DFT results

MS2 predicts that SnSi₄CGe₄ [R3m, no. 160] has an electronic DOS in a window of about ±0.2 eV centered on the Fermi energy of 0.092 states/eV per atom.
PBEsol gives Cu₄SbAs [P4mm, no. 99] (+2% uniaxial deformation along [100], cell otherwise fixed) an electronic DOS in a window of about ±0.2 eV centered on the Fermi energy of 0.322 states/eV per atom, an energy relative to the unstrained structure of 2.713 meV atom⁻¹ and a uniaxial stress (tension positive) of 3.131 GPa.
revPBE predicts that Ni₃AgCu₂Sn₂ [Pmm2, no. 25] has an electronic DOS in a window of about ±0.2 eV centered on the Fermi energy of 0.599 states/eV per atom.
r2SCAN+rVV10 gives anti-CdI2-type Ti₂O ((0001)-plane biaxial strain: +0.5%) an electronic DOS in a window of about ±0.2 eV centered on the Fermi energy of 0.329 states/eV per atom.
r2SCAN predicts that Sn₂Si₃CGe₄ [Imm2, no. 44] ((001)-plane biaxial strain: +2%) has an electronic DOS in a window of about ±0.2 eV centered on the Fermi energy of 0.094 states/eV per atom, an energy relative to the unstrained structure of 7.397 meV atom⁻¹ and an average of the two in-plane principal stresses (tension taken as positive) of 2.763 GPa.
optB88-vdW predicts that MoNi₃Ge₂Si₂ [Pm, no. 6] has an electronic DOS in a window of about ±0.2 eV centered on the Fermi energy of 0.473 states/eV per atom.
WC gives oP10-CrB₄ an electronic DOS in a window of about ±0.2 eV centered on the Fermi energy of 0.087 states/eV per atom.
PBE predicts that GaNi₂Al [Fm3̄m, no. 225] has an electronic DOS in a window of about ±0.2 eV centered on the Fermi energy of 0.438 states/eV per atom and an average Fermi velocity of 7.068 10⁵ m/s.
r2SCAN predicts that β-Co has an electronic DOS in a window of about ±0.2 eV centered on the Fermi energy of 0.682 states/eV per atom, an average Fermi velocity of 5.393 10⁵ m/s, a spin polarisation in the vicinity of the Fermi level of -64.91 % and a largest atomic spin magnetic moment of 1.955 μ_B. In the lab, Co (cubic close-packed (fcc), nanocrystalline, Fm-3m) shows an ordered moment of 1.8 μB (film, 21.6 nm, for Co, 300 K, SQUID magnetometry).
RPBE gives HfTa₃C₂N₂ [P3m1, no. 156] ([0001] axis strained uniaxially by -1.6%) an electronic DOS in a window of about ±0.2 eV centered on the Fermi energy of 0.389 states/eV per atom.
revTPSS predicts that ZrSSe [P-6m2] (remark: doubtful) has an electronic DOS in a window of about ±0.2 eV centered on the Fermi energy of 0.229 states/eV per atom.
LAK gives AgCu2Sb [R-3m] (at 4.5 GPa) an electronic DOS in a window of about ±0.2 eV centered on the Fermi energy of 0.252 states/eV per atom.
rSCAN gives SrRuO₃ [I4/mcm, no. 140] an electronic DOS in a window of about ±0.2 eV centered on the Fermi energy of 0.274 states/eV per atom, a spin polarisation in the vicinity of the Fermi level of -79.05 % and a largest atomic spin magnetic moment of 1.472 μ_B. Experiment gives SrRuO3 (perovskite, Pnma) an ordered moment of 1.4 μB (for Ru, neutron diffraction).
LDA predicts that Ge₃Sn [R3m, no. 160] has an electronic DOS in a window of about ±0.2 eV centered on the Fermi energy of 0.063 states/eV per atom.
r2SCAN predicts that Ta2W2CN [P2/m] (-0.75% uniaxial strain along [100]) has an electronic DOS in a window of about ±0.2 eV centered on the Fermi energy of 0.420 states/eV per atom, an energy relative to the unstrained structure of 0.644 meV atom⁻¹ and a uniaxial stress (tension positive) of -2.084 GPa.
AM05 gives ZrTaCSi [R3m, no. 160] (9 GPa) an electronic DOS in a window of about ±0.2 eV centered on the Fermi energy of 0.618 states/eV per atom and an average Fermi velocity of 4.219 10⁵ m/s.